Computed values

Task: estimate the PBE+D3(BJ) result for orthorhombic Br₃I₃Ru₂ in Amm2 (+1.6% biaxial strain parallel to (100)).
Answer: volume 29.5 Å³ per atom

Q: What does revPBE give for Ti3NbN4 in P4/mmm?
A: The volume is 10.1 Å³ per atom.

Q: What does rev-vdW-DF2 give for Ge5S3Se7 in Cm?
A: The volume is 22.5 Å³ per atom.

In the lab, SiC (P63mc) shows a volume of 10.34 Å³/atom (diffraction).
Q: What does PBEsol give for 2H-carborundum in P6₃mc?
A: The volume is 10.3 Å³ per atom.

Q: What does PBEsol give for monoclinic CoGe₂Pd₃Si₂ in Pm (at 6 gigapascals)?
A: The volume is 13.9 Å³ per atom.

Q: What does PBE give for hexagonal AgAuBa₂P₂ in P6̄m2?
A: The volume is 26.5 Å³ per atom.

Task: estimate the GFN1-xTB (tight binding) result for rhombohedral Ge₂SiSn in R3m (-0.8% biaxial strain parallel to (0001)).
Answer: volume 25.3 Å³ per atom

Task: estimate the PBE+U result for triclinic CaCr₂Ni₂O₈ in P1.
Answer: volume 12.1 Å³ per atom

Task: estimate the SevenNet-0 (machine-learned potential) result for tetragonal HfO₆Pb₂Sn in P4mm.
Answer: volume 14.4 Å³ per atom

Task: estimate the PET-OMat-S (machine-learned potential) result for Nb6CdIn in Pm-3.
Answer: volume 18.9 Å³ per atom

Q: What does EAM (force field) give for L10 CuNi in P4/mmm (+4.5% biaxial strain parallel to (100))?
A: The volume is 12.3 Å³ per atom.

When TlI (Cmcm) is measured, the volume is 38.86 Å³/atom (diffraction).
Q: What does r2SCAN+rVV10 give for TlI in Cmcm?
A: The volume is 38.5 Å³ per atom.

Q: What does PBE give for hexagonal Ga₂Li in P6/mmm?
A: The volume is 17.5 Å³ per atom.

Experiment gives Ni (Fm-3m) a volume of 10.94 Å³/atom (diffraction).
Q: What does LDA give for hexagonal close-packed nickel?
A: The volume is 10.1 Å³ per atom.

Q: What does PBE+D3(BJ) give for hexagonal Mo₃ReS₈ in P6̄m2 (-1.5% biaxial strain parallel to (0001))?
A: The volume is 16.8 Å³ per atom.

Task: estimate the PBE+D3(BJ) result for monoclinic Hf₂S₆Ti in C2/m (+1% biaxial strain parallel to (001)).
Answer: volume 20.7 Å³ per atom

Q: What does PBE give for orthorhombic CGe₇ in Amm2?
A: The volume is 21.0 Å³ per atom.

Task: estimate the LDA result for monoclinic CN₄Nb₄Ti in C2/m.
Answer: volume 10.3 Å³ per atom

Task: estimate the PBEsol result for monoclinic MoO₄Se in P2/m (at 5 gigapascals).
Answer: volume 11.2 Å³ per atom

Q: What does LDA give for trigonal MoN₂Zr in P3̄m1?
A: The volume is 10.6 Å³ per atom.

Experimentally, BaTiO3 (Pm-3m) has a volume of 12.86 Å³/atom (diffraction).
Task: estimate the PBE result for cubic barium metatitanate.
Answer: volume 13.2 Å³ per atom

Q: What does PBEsol give for Hf2SiN4 in Cc?
A: The volume is 11.5 Å³ per atom.

Q: What does LDA give for rhombohedral GaInO₆Sc₂ in R3?
A: The volume is 11.0 Å³ per atom.

Task: estimate the PBE result for MnGe3Te4 in Cmmm.
Answer: volume 26.4 Å³ per atom